DFT results

Formula & Space group & Case & Functional & Average volume per atom [Å³ per atom] & experiment \\
\hline
MnP-type VAs & Pnma, no. 62 & nonmagnetic calculation & r2SCAN meta-GGA & 15.2 & - \\
VWSi2 & Pm, no. 6 & - & DFT (PBEsol) & 13.5 & - \\
CoCO3 & R-3c, no. 167 & - & r2SCAN meta-GGA & 9.3 & volume = 9.39 Å³/atom (diffraction) \\
La2MnIrN4 & C2/c, no. 15 & - & r2SCAN meta-GGA & 14.4 & - \\
Nb6C & C2/m & - & r2SCAN meta-GGA & 16.7 & - \\
YFe4Si2 & Pnnm, no. 58 & - & r2SCAN meta-GGA & 14.2 & - \\
MoFe3Al6Si2 & P4/mmm, no. 123 & nonmagnetic calculation & r2SCAN meta-GGA & 12.8 & - \\
HgBe4Se5 & P21 & - & r2SCAN+rVV10 & 19.0 & - \\